formula, symmetry, case, measured, method, remark, result
TiTaCN, R3m, at 2 GPa, -, r2SCAN meta-GGA, -, DOS within ~0.2 eV of EF 0.326 states/eV per atom; average Fermi velocity 6.768 10⁵ m/s
rock-salt KCl, -, -, "volume 31.08 Å³/atom (298 K, diffraction)", DFT (PBE), -, average volume per atom 32 Å³/atom
TlGa2P3, I-4m2, -, -, DFT (PBE), -, "mass density 5.222 g/cm³; mean distance to the closest neighbouring atom 2.436 angstrom; unit-cell edge length a 4.014 angstrom; cell parameter along the c axis 17.24 angstrom; ⟨dNN⟩ (Ga site, 4-fold coordination) 2.408 angstrom"
hexagonal BiAs, P6_3/mmc, -, -, DFT (PBEsol), -, relative energy E_rel (reference: R3m structure) 101.3 meV/atom
trigonal Ga2SeS, P3m1, "under uniaxial strain of +3% in the [1-100] direction, other dimensions fixed", -, PBE+D3(BJ), -, mean distance to the closest neighbouring atom 2.427 angstrom; distance from selenium to the closest atom in its first coordination shell 2.470 angstrom; longest Se–X distance (X = first-shell neighbor) 2.485 angstrom
LiSbO2, Pmma, -, -, HSE06@PBE, -, computed Eg^dir 3.150 eV
monoclinic ScB2N3, Cm, -, -, DFT-LDA, -, average volume per atom 10 Å³/atom
monoclinic PdNi3Ge2Si2, Pm, -, -, PET-OMat-S (machine-learned potential), -, average volume per atom 14 Å³/atom
HfTaC2, P4/mmm, -, -, MACE-MPA-0 (machine-learned potential), without LO-TO splitting, highest optical phonon frequency at Γ 638 cm-1
orthorhombic Hf2CoPt3Si4, C222, -, -, MACE-MPA-0 (machine-learned potential), without LO-TO splitting, highest optical phonon frequency at Γ 501 cm-1
Fe2Pt3Ni3, Pmm2, +2.4% biaxial strain in the (001) plane, -, DFT (PBEsol), -, near-EF spin polarization -53.92 %; maximum local spin moment 3.097 μB; E_strained − E_unstrained 15.62 meV/atom; ⟨σ∥⟩ (tension positive) 8.756 GPa
RbLiCu2Br6, I-4m2, at 1.5 GPa, -, r2SCAN meta-GGA, -, "unit-cell edge length a 7.102 angstrom; cell parameter along the c axis 10.28 angstrom; mass density 4.478 g/cm³; mean distance to the closest neighbouring atom 2.638 angstrom; ⟨dNN⟩ (Rb site, 12-fold coordination) 3.581 angstrom"
monoclinic La2Lu2N3F3, Pm, "biaxial ε∥ = -1%, (001) plane", -, MACE-MPA-0 (machine-learned potential), -, average volume per atom 16 Å³/atom
monoclinic Zr2TaMoC4, C2/m, "biaxial ε∥ = -1.5%, (100) plane", -, r2SCAN meta-GGA, -, DOS within ~0.2 eV of EF 0.316 states/eV per atom; E_strained − E_unstrained 9.871 meV/atom; ⟨σ∥⟩ (tension positive) -9.106 GPa
Hf2TeSeS2, -, "sheet, +1% biaxial strain in its plane", -, HSE06@PBE, -, computed Eg^dir 1.653 eV
In5PdSn2, Pmm2, -, -, AM05, doubtful: it includes the strain energy of another functional's geometry, ΔEf 0.0 eV/atom